First-principles data

Calculations on a Si-on-In substitution (next to 1 In and 3 S) in In3GaSeS3 (No. 6) (site fraction 1/12) with DFT (r2SCAN) yield a length of lattice vector a of 4.588 Å, a b-axis lattice constant of 3.905 Å, a lattice parameter c of 10.63 Å, a mean dopant-site bond length (CN = 4) of 2.371 Å and a volumetric strain based on volume per atom of -3.714 %.
With DFT (r2SCAN), we obtain for GaAl3PSb3 (No. 160) a length of lattice vector a of 4.250 Å, a lattice parameter c of 41.63 Å, a theoretical density of 4.184 g/cc, an average nearest-neighbor distance of 2.554 Å and a minimum nearest-neighbour distance of 2.367 Å.
Calculations on an Ag-on-Mg substitution in inverse spinel MgIn2O4 (No. 74) (site fraction 1/4) with DFT (r2SCAN) yield a length of lattice vector a of 6.247 Å, a b-axis lattice constant of 6.388 Å, a lattice parameter c of 8.990 Å, a mean dopant-site bond length (CN = 6) of 2.294 Å and a volumetric strain based on volume per atom of 2.213 %.
Calculations on a (100)-cut slab of ZrNb2C2 (thickness ≈ 10 Å, indices referred to the ordered cell) with DFT (PBEsol) yield a length of lattice vector a of 4.348 Å, a b-axis lattice constant of 9.872 Å, an average nearest-neighbor distance of 2.142 Å and a geometric thickness (center to center of the outermost atoms) of 7.906 Å.
With r2SCAN+D3(BJ), we obtain for a Ge-on-Nb substitution in 1T-NbS2 (No. 164) (site fraction 1/9) a length of lattice vector a of 3.410 Å, a lattice parameter c of 5.806 Å, a mean dopant-site bond length (CN = 6) of 2.415 Å and a volumetric strain based on volume per atom of 1.183 %.
With hybrid DFT (HSE06), we obtain for Sr2NbN3 (C2/c) a length of lattice vector a of 6.018 Å, a b-axis lattice constant of 11.22 Å, a lattice parameter c of 12.55 Å and a conventional unit-cell parameter β of 92.42 deg. In experiments on Sr2NbN3 (C2/c), a = 5.986, b = 11.227, c = 12.546 Å (cell quoted from ICSD 51028, on the paper's own axes).
With hybrid DFT (HSE06), we obtain for chalcopyrite LiAlTe2 a length of lattice vector a of 6.368 Å, a lattice parameter c of 11.82 Å, a theoretical density of 4.005 g/cc, an average nearest-neighbor distance of 2.659 Å and a minimum nearest-neighbour distance of 2.624 Å. In experiments on it, a = 6.351, c = 11.691 Å.
With DFT (r2SCAN), we obtain for Ba2ScPd4Sb3 (P-4m2) a length of lattice vector a of 4.655 Å and a lattice parameter c of 11.17 Å.
With DFT (r2SCAN), we obtain for Mn4ZnGaC2 (P-6m2) a length of lattice vector a of 2.871 Å and a lattice parameter c of 12.64 Å.
Calculations on a Si-on-As substitution in InGa2AlAs4 (No. 121) (site fraction 1/16) with DFT (r2SCAN) yield a length of lattice vector a of 5.755 Å, a lattice parameter c of 11.63 Å, a mean dopant-site bond length (CN = 4) of 2.464 Å and a volumetric strain based on volume per atom of -0.089 %.
Calculations on Ru substituting for Ti in tetragonal SrTiO3 (I4/mcm) (1 in 8) with DFT (r2SCAN) yield a length of lattice vector a of 5.517 Å, a lattice parameter c of 7.842 Å, a mean dopant-site bond length (CN = 6) of 1.970 Å and a volumetric strain based on volume per atom of 0.157 %.
Calculations on Hf substituting for Nb (site 2 of 2) in Ta3Nb2Mo2P7 (P3m1) (1 in 6) with DFT (r2SCAN) yield a length of lattice vector a of 3.303 Å, a lattice parameter c of 23.01 Å, a mean dopant-site bond length (CN = 6) of 2.585 Å and a volumetric strain based on volume per atom of 0.578 %.